Calculated properties

Q: What does PET-OMAD-S (machine-learned potential) give for cubic gallium monophosphide (remark: without LO-TO splitting)?
A: The highest zone-center phonon is 347 cm⁻¹.
As measured, it has a highest zone-centre phonon of 367 cm⁻¹ (zinc blende, Raman spectroscopy).